First-principles data

Q: What does PBEsol give for O2 Rb1 Sc1 (space group P6₃/mmc, hexagonal) (remark: without LO-TO splitting)?
A: The highest zone-center phonon is 583 cm-1.

Task: estimate the r²SCAN result for hexagonal niobium disilicide (remark: without LO-TO splitting).
Answer: highest zone-center phonon 396 cm-1

Q: What does MACE-MPA-0 (machine-learned potential) give for O9 Si4 Sr1 (space group C2, monoclinic) (remark: without LO-TO splitting)?
A: The highest zone-center phonon is 994 cm-1.

Task: estimate the Stillinger-Weber (force field) result for Se2 Te1 Zn3 (space group Imm2, orthorhombic) (remark: without LO-TO splitting).
Answer: highest zone-center phonon 324 cm-1

Q: What does r²SCAN give for Na2ZnSnSeS3 (space group Cm) (remark: without LO-TO splitting)?
A: The highest zone-center phonon is 336 cm-1.

Task: estimate the PBEsol result for Ge1 Pt2 Si1 Zr2 (space group R3m, rhombohedral) (remark: without LO-TO splitting).
Answer: highest zone-center phonon 287 cm-1

Task: estimate the Stillinger-Weber (force field) result for ordered Cd₀.₂Zn₀.₈Se (space group R3m, rhombohedral) (-1.5% biaxial strain parallel to (0001)) (remark: without LO-TO splitting).
Answer: highest zone-center phonon 336 cm-1

Q: What does PET-MAD-S 1.6 (machine-learned potential) give for Cd1 F2 Se2 Sr2 (space group P4̄m2, tetragonal) (remark: without LO-TO splitting)?
A: The highest zone-center phonon is 312 cm-1.

Task: estimate the PBEsol result for Cs1 H6 In1 Ru1 (space group P312, trigonal) (remark: without LO-TO splitting).
Answer: highest zone-center phonon 1956 cm-1

Task: estimate the r2SCAN+rVV10 result for O4 Sn3 Zn1 (space group Pmm2, orthorhombic) (remark: without LO-TO splitting).
Answer: highest zone-center phonon 572 cm-1

Task: estimate the PBEsol result for ordered Ba₀.₅Ca₀.₅As (space group P6̄m2, hexagonal) (-1% uniaxial strain parallel to [11̄00]) (remark: without LO-TO splitting).
Answer: highest zone-center phonon 223 cm-1

In experiments on SiC (3-layer polytype, F-43m) at ambient pressure, the highest zone-centre phonon is 795 cm⁻¹ (Raman).
Task: estimate the PET-MAD-S 1.6+D3(BJ) (machine-learned potential) result for silicon carbide (SiC) (space group Cmmm, orthorhombic) (P = 6 GPa) (remark: without LO-TO splitting).
Answer: highest zone-center phonon 1445 cm-1

Task: estimate the MACE-MPA-0 (machine-learned potential) result for GeS2 (space group I-42d) (+2.4% biaxial strain in the (110) plane) (remark: without LO-TO splitting).
Answer: highest zone-center phonon 348 cm-1

Task: estimate the PBEsol result for F3 Li2 Rb1 (space group I4/mmm, tetragonal) (remark: without LO-TO splitting).
Answer: highest zone-center phonon 467 cm-1

Q: What does SOGGA give for In1 Mg1 Pt1 (space group F4̄3m, cubic) (remark: without LO-TO splitting)?
A: The highest zone-center phonon is 239 cm-1.

Q: What does PBEsol give for stannite-type Cu₂ZnSiTe₄ (remark: without LO-TO splitting)?
A: The highest zone-center phonon is 346 cm-1.